Computed values

tungsten silicide (W7Si) (space group Fmmm) | SOGGA11 | D(E) averaged from about 0.2 eV below to about 0.2 eV above EF: 0.480 states/eV per atom
C28H18N2O2 (space group P21/c), under 1.5 GPa pressure | HSE06+D3(BJ) | theoretical smallest direct gap: 0.925 eV [measured: C28H18N2O2 (P21/c): optical gap 1.7 eV (film, UV-vis absorption edge)]
MnFe2PtPd2 (space group P2/m) | GAM (remark: not the ground state) | D(E) averaged from about 0.2 eV below to about 0.2 eV above EF: 0.685 states/eV per atom | spin polarisation near the Fermi level: -57.90 % | largest local magnetic moment (spin contribution): 3.896 μB
TiSiSe (space group P4/nmm), cell parameters taken from ZrSiSe | PET-OMAD-S (machine-learned potential) (remark: without LO-TO splitting) | highest-frequency Γ mode without LO–TO splitting: 326 1/cm